First-principles data

Within HSE, cubic In2Zn (Fm-3m) is found to have a density of states within about 0.2 eV of the Fermi level of 0.324 states/eV per atom, a shear modulus (Hill average) of 13.86 GPa, a Young's modulus (Hill average) of 37.60 GPa, an elastic constant C11 of 63.30 GPa, an elastic constant C12 of 33.61 GPa and an elastic constant C44 of 13.25 GPa.
tetragonal TaTi4C5 (I4/m) was studied in LDA, where its density of states within about 0.2 eV of the Fermi level equals 0.233 states/eV per atom.
cubic Mg5La (F-43m) was studied in GGA-PBEsol, where its density of states within about 0.2 eV of the Fermi level equals 0.569 states/eV per atom, its shear modulus (Hill average) equals 15.89 GPa, its Young's modulus (Hill average) equals 41.64 GPa, its elastic constant C11 equals 47.52 GPa, its elastic constant C12 equals 31.15 GPa and its elastic constant C44 equals 24.73 GPa.
Within r²SCAN, ScInGe (Cmcm) is found to have a density of states within about 0.2 eV of the Fermi level of 0.321 states/eV per atom, a shear modulus (Hill average) of 35.31 GPa, a Young's modulus (Hill average) of 91.70 GPa, a Poisson's ratio (Hill average) of 0.299, a longitudinal speed of sound in a polycrystal of 4.460 km/s and a transverse speed of sound in a polycrystal of 2.390 km/s.
cubic Cu5Ti (F-43m) was studied in WC, where its density of states within about 0.2 eV of the Fermi level equals 0.710 states/eV per atom.
Within r²SCAN, rhombohedral Sn2Fe3 (R-3m) (+3% uniaxial strain along [0001]) is found to have a density of states within about 0.2 eV of the Fermi level of 0.537 states/eV per atom, a spin polarisation near the Fermi level of -21.84 % and a largest spin moment on one atom of 2.516 μB. In the lab, unstrained Sn2Fe3 (R-3m) shows an ordered moment of 2.1 μB (single crystal, for Fe, 5 K, saturation magnetization per Fe).
hexagonal ScZr2N (P63/mmc) was studied in r²SCAN, where its density of states within about 0.2 eV of the Fermi level equals 0.983 states/eV per atom.
Within GGA-PBEsol, Cs2AuRhCl6 (Fm-3m) is found to have a density of states within about 0.2 eV of the Fermi level of 0.817 states/eV per atom.
Within LDA, rhombohedral ordered InAs0.2Sb0.8 (R3m) is found to have a density of states within about 0.2 eV of the Fermi level of 0.045 states/eV per atom.
tetragonal Ga4Ni5Mn (P4/mmm) (on the lattice of MnNi5Al4) was studied in GGA-PBEsol, where its density of states within about 0.2 eV of the Fermi level equals 0.511 states/eV per atom, its spin polarisation near the Fermi level equals -13.28 % and its largest spin moment on one atom equals 3.396 μB.
triclinic WV2SiGe5 (P1) was studied in HSE, where its density of states within about 0.2 eV of the Fermi level equals 0.251 states/eV per atom.
YAgSn (P63mc) (+2.4% biaxial strain in the (0001) plane) was studied in r²SCAN, where its density of states within about 0.2 eV of the Fermi level equals 0.146 states/eV per atom, its energy relative to the unstrained cell equals 15.14 meV/atom and its mean in-plane stress, positive in tension equals 4.079 GPa.